First-principles data

Crystal & Space group & Case & Functional & Volume per atom [A^3/atom] & experiment \\
\hline
Sc2Cd2C & R-3m & - & DFT (r2SCAN) & 19.0 & - \\
VPt3 & Pm-3m & -2% uniaxial strain along [111] & DFT (PBEsol) & 14.4 & unstrained VPt3 (Pm-3m): volume 14.49 Å³/atom (diffraction) \\
In5NP4 & R3m & +3% uniaxial strain along [0001] & DFT (PBEsol) & 23.7 & - \\
SnRh2Cr & I4/mmm & - & hybrid DFT (HSE06) & 15.1 & - \\
Cu3Au-type Ni3Pt & - & +2% (110) biaxial strain & DFT (PBEsol) & 12.0 & - \\
Rb2HfBr4I2 & C2/m & - & hybrid DFT (HSE06) & 40.1 & - \\
VZr5C6 & P-3m1 & - & DFT (PBEsol) & 12.0 & - \\
InNaCs2I4 & P2/m & - & DFT (r2SCAN) & 47.9 & - \\
pyrite-type platinum pernitride & - & +0.75% strain applied along the [001] axis & DFT (PBEsol) & 9.3 & - \\
L10 PtV & - & - & DFT (r2SCAN) & 14.0 & volume 14.08 Å³/atom (diffraction) \\
Ag2SrGeS3Se & P1 & - & PET-OMat-S+D3(BJ) (machine-learned potential) & 22.6 & - \\
PbSnBa2O6 & C2/m & +2% strain applied along the [100] axis & MACE-MPA-0 (machine-learned potential) & 15.7 & - \\
PbMg2GeAs4 & I-4 & - & DFT (r2SCAN) & 26.9 & - \\
ZnMgGe2As4 & I-4 & - & DFT (PBEsol) & 23.5 & - \\
cesium tantalate & Cmmm & - & DFT (PBEsol) & 14.6 & - \\
ordered Sc0.75Al0.25N & Pm-3m & external pressure of 20 GPa & DFT (r2SCAN) & 10.0 & - \\
Nb2TiCN2 & P-3m1 & - & DFT (r2SCAN) & 10.5 & - \\
tin selenide & Fmm2 & - & rev-vdW-DF2 & 28.9 & SnSe (Fm-3m): volume 27.27 Å³/atom (diffraction) \\
ScLaSbTe & R3m & - & MS1 & 29.7 & - \\
VWIr2 & Cmmm & - & TPSS & 14.3 & - \\
PbIn2GeTe2 & Cm & - & rVV10 & 36.3 & - \\
TeSeO6 & R-3 & +2.4% uniaxial strain along [0001] & DFT (r2SCAN) & 10.5 & - \\
RuNbTa2 & P4/mmm & - & OFR2 & 16.4 & - \\
HfSn2PtS8 & C2/m & - & hybrid DFT (HSE06) & 22.8 & - \\